Computed values

formula & symmetry & case & functional & remark & result & experimental value \\
\hline
DyO$_6$SbSn & P312, no. 149 & - & r²SCAN & - & D$_{calc}$ 7.05 g/cc; energy above the convex hull of competing phases 28 meV per atom & - \\
AuBr$_4$Tl & C2/c, no. 15 & (11$\bar{3}$) facet & r²SCAN+rVV10 & - & surface energy per unit area 0.23 J/m2 & - \\
F$_6$GaKZn & P312, no. 149 & - & r²SCAN & - & incompressibility 41 GPa & - \\
AlB2-type BaGa$_2$ & P6/mmm, no. 191 & - & r²SCAN+rVV10 & - & formation energy per atom -0.58 eV atom⁻¹ & - \\
Sc3Tl & P63/mmc & - & r²SCAN & - & magnetic moment per atom 0.48 Bohr magnetons per atom & - \\
AsCa & P$\bar{6}$2m, no. 189 & - & HSE06 & - & computed minimum vertical gap between the valence and conduction bands 1.60 eV; bandgap calculated with spin–orbit coupling (SOC) 0.28 eV & - \\
Ti6C2N & C2/m & (20-1) surface & r²SCAN & - & surface energy per unit area 2.39 J/m2 & - \\
Ba$_2$Bi$_2$O$_5$ & P2$_1$/c, no. 14 & - & HSE06 & - & computed band gap 3.10 eV & - \\
M'-LuO$_4$Ta & P2/c, no. 13 & - & r²SCAN & - & D$_{calc}$ 9.77 g/cc; energy above the convex hull of competing phases -64 meV per atom; atomisation energy per atom 7.47 eV atom⁻¹ & LuO4Ta (phase not stated): density 9.75 g/cm³ \\
HoCu2Si2 & I4/mmm, #139 & - & r²SCAN & - & D$_{calc}$ 7.52 g/cc; energy above the convex hull of competing phases -114 meV per atom; DOS at the Fermi level 0.22 per eV per atom & - \\
O$_{72}$SnSr$_{11}$V$_{24}$ & Pm, no. 6 & - & r²SCAN & - & D$_{calc}$ 4.26 g/cc; energy above the convex hull of competing phases 16 meV per atom; atomisation energy per atom 5.92 eV atom⁻¹ & - \\
2H-S$_2$Sn & - & (0001) facet & the study of adsorption in HSE06 (starting from r²SCAN+rVV10's structures) & - & hydrogen adsorption energy calculated with the HSE06 hybrid functional 0.99 eV & - \\
Nd$_2$O$_2$S & P$\bar{3}$m1, no. 164 & - & HSE06 & 4f levels left out & computed band gap 3.91 eV & band gap 4.28 eV (optical band gap) \\
Pd7Se2 & P21/c & (10-2) surface & r²SCAN+rVV10 & - & surface energy per unit area 1.22 J/m2 & - \\
La$_3$Sn$_2$Zn$_2$ & Immm, no. 71 & - & PBEsol & - & formation energy per atom -0.62 eV atom⁻¹ & - \\
BiCo$_7$Si$_{16}$ & Fm$\bar{3}$m, no. 225 & - & r²SCAN & - & modulus of rigidity (G) 65 GPa; Young's modulus E 171 GPa & - \\